According to rVV10, trigonal BiAlCl₆ (No. 149) has an atomic volume of 27.5 Å^3/atom. Experimentally, BiAlCl6 (P21/c) has a volume of 29.79 Å³/atom (diffraction). At the BEEF-vdW level, tetragonal ordered Mg₀.₅Cd₀.₂₅Hg₀.₂₅Se (No. 82) shows an atomic volume of 29.1 Å^3/atom. At the HSE level, trigonal Au₇Pd₂ (No. 162) shows an atomic volume of 16.9 Å^3/atom. At the MACE-MPA-0 (machine-learned potential) level, Cs2AgI (R3m) shows an atomic volume of 59.1 Å^3/atom.